[mBEEF] HfSc2N2 [Immm]: formation energy = -1.6 eV per atom
[r²SCAN] CuPS3 [P42/mnm]: lowest optical phonon at the zone centre (negative if imaginary) = 42.62 cm⁻¹, mean electronic relative permittivity = 6.504, long-wavelength refractive index (mean over directions) = 2.550
[r²SCAN] D022 VPd3 [I4/mmm], +4.5% shear strain between [100] and [001]: lowest optical phonon at the zone centre (negative if imaginary) = 142.0 cm⁻¹
[WC] BiCoTe [Pmn2_1]: density of states within about 0.2 eV of the Fermi level = 0.440 states/eV per atom
[HSE] NbAgCu4 [F-43m] (remark: without LO-TO splitting): highest zone-center phonon frequency = 342 cm⁻¹
[AFQMC] ordered AlP0.5Sb0.5 [Pmc2_1]: cohesive energy = 3.857 eV/atom
[HSE] ordered LiCaBr2.5Cl0.5 [P1]: volume = 28 Å³ per atom
[DFT-LDA] CdCs2S2 [Ibam] (remark: without LO-TO splitting): highest zone-center phonon frequency = 279 cm⁻¹
[HSE] MgSrBaTe3 [Cmcm]: calculated band gap = 2.4 eV
[OFR2] Sn2Au [Fm-3m]: volume = 25 Å³ per atom [experiment: Sn2Au (Pbca): volume 23.88 Å³/atom (diffraction)]
[r²SCAN] ordered Cs0.5Rb0.5ZnSb [P-3m1]: density = 4.673 g/cm³, mean distance to the nearest neighbour = 3.065 Å, lattice constant a = 4.559 Å, lattice constant c = 11.70 Å, mean distance from the Sb site to its 3 nearest neighbours = 2.632 Å
[HSE] β-HfNCl: volume = 19 Å³ per atom